CsUO3Cl (P21/m): theory against experiment

Volume
- calculated, MACE-MPA-0 (machine-learned potential): 23.77 Å³/atom
- calculated, r2SCAN+rVV10: 22.28 Å³/atom
- calculated, DFT-r2SCAN: 23.14 Å³/atom
- calculated, DFT-PBEsol: 22.37 Å³/atom
- calculated, DFT-PBE: 24.24 Å³/atom
- measured: 22.59 Å³/atom (296 K, diffraction)